First-principles data

compound & symmetry & case & functional & mean atomic volume [A^3/atom] & observed \\
\hline
SnS2 & Fd-3m & -2.4% uniaxial strain along [001] & r²SCAN & 23.5 & - \\
ordered SnSe$_{0.75}$Te$_{0.25}$ & R$\bar{3}$m & (0001)-plane biaxial strain: -0.75% & r²SCAN & 28.2 & - \\
LaGeAl & P6$_{3}$/mmc & - & r²SCAN & 23.7 & LaGeAl (I41md): volume 23.23 Å³/atom (diffraction) \\
NiO (nickel oxide) & R$\bar{3}$m & uniaxial [1$\bar{1}$00] strain of -1% & GGA-PBEsol & 8.7 & unstrained NiO (Fm-3m): volume 9.12 Å³/atom (diffraction) \\
Au$_{5}$Nb & Cmmm & - & mBEEF & 17.1 & - \\
SnZnCs$_{2}$Cl$_{6}$ & Fm$\bar{3}$m & - & GGA-PBEsol & 28.3 & - \\
In$_{2}$AsBi & I$\bar{4}$2d & - & LAK & 35.4 & - \\
InLaS$_{2}$ & Pmma & - & GGA-PBEsol & 24.0 & - \\
Al$_{2}$In$_{4}$PSb$_{5}$ & P3m1 & - & GGA-PBEsol & 31.1 & - \\
Ba2SrMoO6 & Fm-3m & - & WC & 15.7 & - \\
AlB$_{3}$N$_{4}$ & P$\bar{4}$3m & - & GFN1-xTB (tight binding) & 7.2 & - \\
Zn$_{2}$SrP$_{2}$ & P$\bar{3}$m1 & - & GGA-PBEsol & 20.0 & - \\